We ran PBE0 on scheelite-type lead tungstate (r2SCAN-optimized structure) and found that its calculated bandgap is 5.15 eV. Experimentally, it has a band gap of 4.7 eV (thermoluminescence and photocurrent). When thenardite-type silver sulfate is calculated with PBE0, the calculated bandgap is 3.85 eV. Measurements on it find an optical gap of 3.86 eV (at room temperature, by diffuse reflectance, on a polycrystalline sample).